According to HSE06@PBE, LaLuO3 (P3m1) (+1.6% uniaxial strain along [0001]) has a calculated lowest direct band-gap energy E<sub>dir</sub> of 6.021 eV. Experiment gives LaLuO3 (Pnma) an optical gap of 5.6 eV (at an unstated temperature, on a single crystal).
According to PBE+D3(BJ), Zn<sub>3</sub>SSe<sub>2</sub> (P3m1, trigonal) (uniaxially strained by +1% along [1-100]) has a calculated lowest direct band-gap energy E<sub>dir</sub> of 1.405 eV.
According to HSE06+D3(BJ), Al<sub>3</sub>PAs<sub>2</sub> (P3m1, trigonal) has a calculated lowest direct band-gap energy E<sub>dir</sub> of 2.863 eV.
At the HSE06@PBE level, NbTaNa<sub>2</sub>O<sub>6</sub> (P4/mmm, tetragonal) shows a calculated lowest direct band-gap energy E<sub>dir</sub> of 3.914 eV.